DFT results

RhNbSe2Te2 [Pm], sheet, 1 layer | HSE06+D3(BJ) (remark: doubtful: it includes the strain energy of another functional's geometry) | energy of formation: -0.49 eV per atom
In1 Mg2 Pt1 Sr1(100) surface [No. 107], 10.9 Å slab | SOGGA (remark: doubtful: it includes the strain energy of another functional's geometry) | surface energy: 0.89 J/m²
Y6UO12 [R-3], neutral Li interstitial, 38-atom cell, from the pure elements | r2SCAN | defect formation energy: -1.55 eV
delafossite CuGaO2 [R-3m] | TASK | theoretical widest gap near the Fermi level: 1.736 eV | theoretical gap between filled and empty levels: 1.736 eV [experiment: band gap 2.55 eV (powder, optical absorption)]